{"formula": "trigonal Gd2CN2O2", "sg": "P-3m1", "case": "+1.6% biaxial strain in the (0001) plane, other dimensions held", "xc": "HSE06", "largest atomic spin magnetic moment [μ_B]": 6.847}
{"formula": "orthorhombic Fe2AuNi4 intermetallic", "sg": "Imm2", "xc": "r2SCAN", "formation energy from the elements [eV per atom]": 0.02}
{"formula": "hexagonal LaCuPb intermetallic", "sg": "P6_3mc", "xc": "r2SCAN", "mean density of states in a window of roughly ±0.2 eV centred on EF [states/eV per atom]": 0.196}
{"formula": "cubic C4H12Br4FeAs", "sg": "F-43m", "case": "+3% shear strain between [001] and [110]", "xc": "LDA", "largest atomic spin magnetic moment [μ_B]": 3.771}
{"formula": "orthorhombic Zr3PbC (zirconium lead carbide)", "sg": "Cmcm", "xc": "HSE06", "mean density of states in a window of roughly ±0.2 eV centred on EF [states/eV per atom]": 0.357}
{"formula": "orthorhombic CdLi2SiSe4", "sg": "Pmn2_1", "xc": "GW (G0W0 from HSE06)", "computed direct band gap [eV]": 3.715, "median optical transition energy [eV]": 7.723}
{"formula": "trigonal Mg2GeO4", "sg": "P-3m1", "xc": "PBEsol", "atomic volume [Å³ per atom]": 11.0, "lab value": "Mg2GeO4 (Fd-3m): volume 10.01 Å³/atom (diffraction)"}
{"formula": "triclinic C10H12P2O4", "sg": "P-1", "xc": "rVV10", "directional harmonic mean hole mass ⟨1/mh*⟩⁻¹ [m_e]": 2.200}
{"formula": "rhombohedral Ba3ZnSe4 (barium zinc selenide)", "sg": "R-3c", "case": "+1.6% uniaxial strain along [0001]", "xc": "HSE06", "computed band-gap energy [eV]": 2.69}
{"formula": "AuCoO2", "sg": "R-3m", "xc": "SCAN", "computed band-gap energy [eV]": 0.47}
{"formula": "orthorhombic ZnCu2GeSTe3", "sg": "Amm2", "case": "at 1.5 GPa", "xc": "WC", "atomic volume [Å³ per atom]": 24.6}
{"formula": "monoclinic Na2LaYSe4 (sodium lanthanum yttrium selenide)", "sg": "P2/m", "xc": "TPSSh", "computed direct band gap [eV]": 2.675}
{"formula": "hexagonal TaWN2 (tantalum tungsten nitride)", "sg": "P-6m2", "case": "-1.2% biaxial strain in the (0001) plane", "xc": "PET-OMat-S (machine-learned potential)", "atomic volume [Å³ per atom]": 10.5}
{"formula": "RhPt5", "sg": "P4/mmm", "case": "+4.5% biaxial strain in the (001) plane", "xc": "PBEsol", "mean density of states in a window of roughly ±0.2 eV centred on EF [states/eV per atom]": 1.809, "energy difference ΔE with respect to the unstrained lattice [meV per atom]": 45.20, "average in-plane normal stress (+ tensile, − compressive) [GPa]": 9.005}
{"formula": "orthorhombic TiMnFePt intermetallic", "sg": "Pmmm", "case": "+2.4% uniaxial strain along [001], other dimensions held", "xc": "PBEsol", "mean density of states in a window of roughly ±0.2 eV centred on EF [states/eV per atom]": 0.726, "average Fermi velocity [10⁵ m/s]": 2.674, "spin polarization around the Fermi energy [%]": -27.30, "largest atomic spin magnetic moment [μ_B]": 3.088, "energy difference ΔE with respect to the unstrained lattice [meV per atom]": 5.543, "uniaxial stress (tension positive) [GPa]": 5.587}
{"formula": "monoclinic ordered Sc2MnFeSi1.5Ge0.5", "sg": "Pm", "case": "+3% biaxial strain in the (010) plane, other dimensions held", "xc": "PBEsol+DMFT", "maximum long-time d-shell magnetic moment in the paramagnetic phase [μ_B]": 3.119, "maximum equal-time d-shell moment [μ_B]": 3.380}
{"formula": "tetragonal Ba2SrInO (barium strontium indium oxide)", "sg": "P4/mmm", "xc": "LDA", "mean density of states in a window of roughly ±0.2 eV centred on EF [states/eV per atom]": 0.660, "isotropic shear modulus μ (Hill approximation) [GPa]": 25.06, "Hill-averaged Young's modulus [GPa]": 63.30, "C11 [GPa]": 75.75, "C12 [GPa]": 18.38, "C13 [GPa]": 33.98}
{"formula": "Pt2In3", "sg": "P-3m1", "case": "-3% uniaxial strain along [11-20]", "xc": "PBEsol", "atomic volume [Å³ per atom]": 19.6}
{"formula": "hexagonal CdTe (cadmium telluride)", "sg": "P6_422", "xc": "PBE0", "computed direct band gap [eV]": 1.566, "lab value": "CdTe (cubic, F-43m): band gap 1.45 eV"}
{"formula": "cubic NbMoRuCo intermetallic", "sg": "F-43m", "case": "+2.4% uniaxial strain along [111], other dimensions held", "xc": "PBEsol", "mean density of states in a window of roughly ±0.2 eV centred on EF [states/eV per atom]": 1.712, "average Fermi velocity [10⁵ m/s]": 1.790, "spin polarization around the Fermi energy [%]": -25.82, "largest atomic spin magnetic moment [μ_B]": 0.860, "MCA energy (positive for easy-axis anisotropy) [meV per atom]": -0.005, "magnetocrystalline anisotropy energy per unit volume (positive values favor an easy axis) [MJ/m³]": -0.060}
{"formula": "tetragonal La2Ir3CuGa4 intermetallic", "sg": "P-4m2", "xc": "optPBE-vdW", "mean density of states in a window of roughly ±0.2 eV centred on EF [states/eV per atom]": 0.713}
{"formula": "tetragonal Ba2Pt2Pd2Sb3 (barium platinum palladium antimonide)", "sg": "I-4m2", "xc": "PBEsol", "bulk modulus B0 [GPa]": 86}
{"formula": "tetragonal Zr2PdCu intermetallic", "sg": "P4/mmm", "case": "-1% uniaxial strain along [110]", "xc": "BEEF-vdW", "mean density of states in a window of roughly ±0.2 eV centred on EF [states/eV per atom]": 1.182, "average Fermi velocity [10⁵ m/s]": 3.018, "energy difference ΔE with respect to the unstrained lattice [meV per atom]": 0.434, "uniaxial stress (tension positive) [GPa]": -0.810}
{"formula": "rhombohedral ordered GaP0.75As0.25", "sg": "R3m", "xc": "r2SCAN+D3(BJ)", "remark": "doubtful", "electron band mass [m_e]": 0.31}